First-principles data

[GGA-PBE] SnGeSe2 (space group R-3m), -0.5% biaxial strain in the (0001) plane: energy relative to the unstrained structure = 0.355 meV/atom, average in-plane stress (tensile positive) = -0.449 GPa
[GGA-PBE] PtWSi (space group Amm2): calculated density = 15.01 g/cm^3, mean NN distance = 2.470 Å, lattice parameter along the a axis = 7.837 Å, cell length b = 5.151 Å, lattice parameter c = 8.921 Å, mean radius of the first coordination shell around the platinum site = 2.690 Å
[r²SCAN] SnSiC2 (space group P63mc): calculated minimum direct band gap = 2.494 eV
[optB88-vdW] Pt4SiGe3 (space group Pm), +2% biaxial strain in the (100) plane: average volume per atom = 17.3 Å3/atom
[LDA] Al2PAs (space group P3m1) (remark: without LO-TO splitting): highest optical phonon frequency at Γ = 464 cm⁻¹
[PET-OMAD-S+D3(BJ) (machine-learned potential)] In3SrNaP4 (space group P-43m), +3% biaxial strain in the (001) plane: energy relative to the unstrained structure = 10.13 meV/atom, average in-plane stress (tensile positive) = 2.008 GPa
[revPBE] HfZrPb2O6 (space group P4mm) (remark: doubtful: it includes the strain energy of another functional's geometry): enthalpy of formation = -2.33 eV per atom
[r2SCAN+rVV10] Sn3MoS8 (space group R-3m): DOS within ~0.4 eV of EF = 0.449 states/eV per atom
[r²SCAN] Nb2CN (space group P4/mmm): lowest q = 0 optical phonon frequency ν_opt (minus sign if imaginary) = 143.9 cm⁻¹
[r²SCAN] Nb2CrCo3 (space group P63/mmc): enthalpy of formation = -0.01 eV per atom
[GGA-PBE] Zn2CdGa2GeO8 (space group Cm): calculated bandgap energy = 0.64 eV
[PET-MAD-S 1.6 (machine-learned potential)] SnS (space group Pnma), +3% biaxial strain in the (100) plane: average volume per atom = 26.2 Å3/atom; vs experiment: unstrained SnS (Pnma): volume 24.19 Å³/atom (diffraction)
[GGA-PBE] CsO (space group Immm) (remark: without LO-TO splitting): highest optical phonon frequency at Γ = 788 cm⁻¹; vs experiment: highest zone-centre phonon 742 cm⁻¹ (by Raman scattering)
[GFN1-xTB (tight binding)] GeCSi10 (space group Cm), +3.38% shear strain between [010] and [001]: energy relative to the unstrained structure = 2.626 meV/atom, tangential stress = 1.219 GPa
[GGA-PBE] InSc5N6 (space group P2/m) (remark: doubtful): orientationally averaged electronic relative permittivity εr,∞ = 10.35, orientationally averaged refractive index in the long-wavelength limit = 3.217
[r²SCAN] rock-salt PbSe (space group Fm-3m), at 4 GPa: lattice parameter along the a axis = 6.043 Å, calculated density = 8.616 g/cm^3, mean NN distance = 3.021 Å, shortest Se–X distance (X in the first shell) = 3.021 Å, first-shell Se bond distance (max.) = 3.021 Å, volumetric change = -6.462 %; vs experiment: PbSe (Fm-3m) at ambient pressure: a = 6.15 Å (300 K); PbSe (rock salt, Fm-3m) at ambient pressure: density 8.26 g/cm³
[PET-OMAD-S (machine-learned potential)] Re2STe3 (space group P-3m1) (remark: doubtful: it includes the strain energy of another functional's geometry): enthalpy of formation = 0.14 eV per atom
[r²SCAN] Be (space group P63/mmc): compression modulus = 125 GPa; vs experiment: bulk modulus 110 GPa (hcp)
[PET-OMAD-S (machine-learned potential)] La2Pt3Pd3 (space group P-4m2), +2% biaxial strain in the (100) plane, other dimensions held: energy relative to the unstrained structure = -2.387 meV/atom, average in-plane stress (tensile positive) = -0.786 GPa
[LDA] Zn7S2Se5 (space group R3m): CBM effective mass = 0.11 mₑ
[rSCAN] LuLaO3 (space group P3m1) (remark: doubtful: it includes the strain energy of another functional's geometry): enthalpy of formation = -3.75 eV per atom
[GGA-PBEsol] MoHf2S6, two-dimensional structure: DOS within ~0.2 eV of EF = 0.575 states/eV per atom
[r2SCAN+D3(BJ)] Tl2CaSi2 (space group P4mm), -1% biaxial strain in the (110) plane (remark: doubtful): DOS within ~0.2 eV of EF = 0.215 states/eV per atom
[r²SCAN] NiPt2CoSi2 (space group R3m): enthalpy of formation = -0.14 eV per atom